Computed values

r2SCAN+D3(BJ) predicts that Mg$_{2}$ZnAs$_{2}$ (P3m1, trigonal) has a ΔE$_{f}$ of -0.61 eV/atom.

HSE predicts that TaIrP (Pnma, orthorhombic) has a near-Fermi-level density of states (DOS, window half-width ≈ 0.4 eV) of 0.498 states/eV per atom.

RPA@r2SCAN predicts that ScGa$_{2}$ (P6/mmm, hexagonal) has a ΔE$_{f}$ of -0.55 eV/atom.

PBEsol+U predicts that manganese tungsten oxide (P2/c, no. 13) (remark: not the ground state) has a largest local magnetic moment (spin contribution) of 4.643 μB. Measurements on MnWO4 (P2/c) find an ordered moment of 4.6 μB (for Mn, at a low temperature, by neutron powder diffraction, on a polycrystal).

WC predicts that Sr$_{4}$CdInSi$_{2}$ (Pmm2, orthorhombic) (superlattice with 2/2 periodicity) has a near-Fermi-level density of states (DOS, window half-width ≈ 0.4 eV) of 0.580 states/eV per atom.

r²SCAN predicts that ZrTa2N (P4/nmm) has a ΔE$_{f}$ of -0.97 eV/atom.

HSE predicts that MgHfNbC (P2/m, monoclinic) (superlattice with 1/1 periodicity) has a ΔE$_{f}$ of -0.45 eV/atom.

r²SCAN predicts that Zr2Rh (I4/mmm) has a near-Fermi-level density of states (DOS, window half-width ≈ 0.4 eV) of 0.756 states/eV per atom.

PET-MAD-S 1.6 (machine-learned potential) predicts that Al2AsP (P-3m1) (2 + 2 superlattice) has a ΔE$_{f}$ of -0.36 eV/atom.

TM predicts that Hf$_{2}$TaNbSi$_{2}$ (Pma2, orthorhombic) (superlattice with 1/1 periodicity) has a near-Fermi-level density of states (DOS, window half-width ≈ 0.4 eV) of 0.531 states/eV per atom.

r2SCAN+D3(BJ)-ATM predicts that CeSnO$_{4}$ (P4/nmm, tetragonal) (superlattice with 2/2 periodicity) has a conduction-band effective mass of 0.34 m_0.

WC predicts that Ti2CdZnO6 (R3, #146) (superlattice, 1/1 stacking) (remark: doubtful: it includes the strain energy of another functional's geometry) has a ΔE$_{f}$ of -2.48 eV/atom.

PET-OMAD-S (machine-learned potential) predicts that Au$_{2}$InSn (P$\bar{6}$m2, hexagonal) (superlattice with 1/1 periodicity) has a bulk elastic modulus of 86 GPa.

HSE predicts that YPtPdIn (P6$_{3}$mc, hexagonal) has a theoretical band gap of 0.00 eV.

r²SCAN predicts that FeNiCo$_{6}$Al$_{4}$ (Pmmm, orthorhombic) (superlattice with 2/2 periodicity) has a net magnetization of 0.67 μB/atom.

PBEsol+DMFT gives TiVMo$_{2}$Se$_{4}$Te$_{4}$ (P3m1, trigonal) (superlattice with 2/2 periodicity) a largest paramagnetic-state d-shell local moment at long times of 0.762 μB, a max. instantaneous d moment of 1.985 μB and a quasiparticle mass enhancement 1/Z of 1.586.

r²SCAN gives TaMoV$_{2}$C$_{2}$ (Pm, monoclinic) a mean interatomic distance between vanadium and its 3 nearest neighbouring atoms of 2.055 Å.

GGA-PBEsol gives ZrTa$_{2}$NiSi$_{4}$ (Pm, monoclinic) a near-Fermi-level density of states (DOS, window half-width ≈ 0.4 eV) of 0.371 states/eV per atom.

HISS gives AlAg (P$\bar{6}$m2, hexagonal) (superlattice with 1/1 periodicity) a bulk elastic modulus of 97 GPa.

r²SCAN predicts that CoPdSi$_{2}$ (P2$_{1}$, monoclinic) has a mass per unit volume of 7.511 g/cm3, a mean distance to the closest neighbouring atom of 2.380 Å, a cell length a of 4.599 Å, a lattice parameter b of 4.619 Å, a unit cell dimension c of 4.614 Å and a cell angle beta (conventional cell) of 91.97 °.

MACE-MPA-0 (machine-learned potential) predicts that AgCuCdSnS$_{4}$ (I$\bar{4}$, tetragonal) has an elastic stiffness constant C$_{44}$ of 25.37 GPa, a highest Γ-point phonon frequency of the simulation cell of 296.8 cm^-1, an isotropic Poisson ratio (VRH) of 0.354, a polycrystalline longitudinal sound velocity of 4.011 km/s, a shear sound speed (polycrystalline) of 1.909 km/s and a θ$_{D}$ from the mean sound velocity of 223.2 K.

rev-vdW-DF2 predicts that an isolated sheet of PbAt$_{2}$ (parallel bilayer, At-on-Pb stacking) has a valence band maximum below the vacuum level of 6.03 eV.

GGA-PBEsol gives ScSeF (P4/nmm, tetragonal) a conduction-band effective mass of 0.47 m_0.

r²SCAN predicts that BaSrIr2 (Pmc21) has a cell length a of 4.578 Å, a lattice parameter b of 5.793 Å, a unit cell dimension c of 8.853 Å, a mass per unit volume of 8.621 g/cm3, a mean distance to the closest neighbouring atom of 2.766 Å and a mean interatomic distance between barium and its 13 nearest neighbouring atoms of 3.653 Å.

rigid-ion Morse (force field) gives wurtzite MgO (P6$_{3}$mc, hexagonal) an atomic volume of 12.1 A^3/atom. In experiments on MgO (Fm-3m), the volume is 9.28 Å³/atom (77 K, diffraction).

AM05 gives Zr2InGa (Cmmm) a near-Fermi-level density of states (DOS, window half-width ≈ 0.4 eV) of 0.675 states/eV per atom.

HSE gives Ca$_{2}$MgBeSb$_{2}$H$_{2}$ (P3m1, trigonal) (superlattice with 3/3 periodicity) a ΔE$_{f}$ of -0.59 eV/atom.

r²SCAN predicts that RbScS$_{2}$ (R3m, rhombohedral) has a conduction-band effective mass of 0.82 m_0.

r²SCAN predicts that Ti2SeS (P-6m2) (2 + 2 superlattice) has a theoretical band gap of 0.00 eV.

N12 predicts that AgLaPd$_{2}$Al$_{2}$ (P$\bar{3}$m1, trigonal) has a near-Fermi-level density of states (DOS, window half-width ≈ 0.4 eV) of 0.571 states/eV per atom.

vdW-DF-cx predicts that Pt$_{6}$AgAu (P4/mmm, tetragonal) (superlattice with 1/1 periodicity) has a near-Fermi-level density of states (DOS, window half-width ≈ 0.4 eV) of 0.963 states/eV per atom.

GGA-PBEsol predicts that Pd$_{6}$SnPb (R$\bar{3}$m, rhombohedral) (superlattice with 2/2 periodicity) has an atomic volume of 16.1 A^3/atom.